hybrid DFT (HSE06) predicts that wurtzite InP (P63mc) has a computed least direct gap of 1.48 eV and a computed band gap with spin-orbit coupling of 1.46 eV. In experiments on InP (P63mc), the band gap is 1.42 eV (nanostructure, 300 K, photoluminescence).
r²SCAN+U+rVV10 predicts that Cs3PbMn2Cl9 (P-3m1, trigonal) has a computed least direct gap of 3.98 eV and a computed band gap with spin-orbit coupling of 3.22 eV.
hybrid DFT (HSE06) gives CsCr3V2Se8 (C2/m, monoclinic) a computed least direct gap of 0.40 eV.
hybrid DFT (HSE06) predicts that RbCdAuS2 (P2/c, monoclinic) has a computed least direct gap of 3.44 eV, a computed band gap with spin-orbit coupling of 2.90 eV and a computed least direct gap with spin-orbit coupling of 3.31 eV. In the lab, RbCdAuS2 (orthorhombic) shows a band gap of 2.81 eV.
hybrid DFT (HSE06) gives Rb2U3Se8 (C2/m, monoclinic) a computed least direct gap of 0.42 eV.
hybrid DFT (HSE06) predicts that Cs2Ag2PdBr6 (C2/m, monoclinic) has a computed least direct gap of 2.62 eV and a computed band gap with spin-orbit coupling of 2.37 eV.
hybrid DFT (HSE06) gives Rb4PtO2 (R-3m) a computed least direct gap of 2.27 eV, a computed band gap with spin-orbit coupling of 2.03 eV and a computed least direct gap with spin-orbit coupling of 2.06 eV.
hybrid DFT (HSE06) predicts that SrLaTa2O3N3 (P1, triclinic) has a computed least direct gap of 2.06 eV, a computed band gap with spin-orbit coupling of 2.02 eV and a computed least direct gap with spin-orbit coupling of 2.02 eV.
hybrid DFT (HSE06) predicts that Rb2MoBr2F4 (I4/mmm) has a computed least direct gap of 2.65 eV.
hybrid DFT (HSE06) gives Cs6CdS4 (P6_3mc, hexagonal) a computed least direct gap of 2.80 eV and a computed band gap with spin-orbit coupling of 2.80 eV.
hybrid DFT (HSE06) gives LiFeF3 (P21/m) a computed least direct gap of 3.74 eV.
hybrid DFT (HSE06) predicts that Rb2Sr(SeO4)2 (R-3m) has a computed least direct gap of 6.07 eV and a computed band gap with spin-orbit coupling of 6.07 eV.
hybrid DFT (HSE06) gives K2AgPS4 (P-1, triclinic) a computed least direct gap of 3.47 eV and a computed band gap with spin-orbit coupling of 3.42 eV.
hybrid DFT (HSE06) gives TlCeSe2 (R-3m, rhombohedral) a computed least direct gap of 2.11 eV.
hybrid DFT (HSE06) predicts that Mg2CdBr6·12H2O (R-3, rhombohedral) has a computed least direct gap of 4.91 eV and a computed band gap with spin-orbit coupling of 4.80 eV.
GW (G0W0 from r²SCAN) predicts that Sn3GeO5 (P2_1, monoclinic) has a computed least direct gap of 3.23 eV, a quasiparticle weight at valence top of 0.78, a quasiparticle weight at conduction bottom of 0.80, a computed band gap with spin-orbit coupling of 2.89 eV and a computed least direct gap with spin-orbit coupling of 3.20 eV.
hybrid DFT (HSE06) predicts that CdPoI (C2/m) has a computed least direct gap of 1.45 eV, a computed band gap with spin-orbit coupling of 0.98 eV and a computed least direct gap with spin-orbit coupling of 1.24 eV.
hybrid DFT (HSE06) predicts that TlAgSO4 (P6_3, hexagonal) has a computed least direct gap of 4.76 eV, a computed band gap with spin-orbit coupling of 4.58 eV and a computed least direct gap with spin-orbit coupling of 4.59 eV.
DFT (r2SCAN) gives Li2HgPdF8 (Cmmm) a computed least direct gap of 1.91 eV and a computed band gap with spin-orbit coupling of 1.71 eV.
hybrid DFT (HSE06) gives AgBiF4 (I4_1md, tetragonal) a computed least direct gap of 4.93 eV, a computed band gap with spin-orbit coupling of 3.98 eV and a computed least direct gap with spin-orbit coupling of 4.16 eV.
r²SCAN+rVV10 predicts that RbPdHBr6 (P-1) has a computed least direct gap of 0.94 eV.
hybrid DFT (HSE06) gives CaIr(BO3)2 (R-3) a computed least direct gap of 1.93 eV.
hybrid DFT (HSE06) gives Cs2RhU3O12 (R-3m, rhombohedral) a computed least direct gap of 1.59 eV.
hybrid DFT (HSE06) predicts that NaNd2CuS4 (Cmcm, orthorhombic) (remark: 4f levels left out) has a computed least direct gap of 1.89 eV.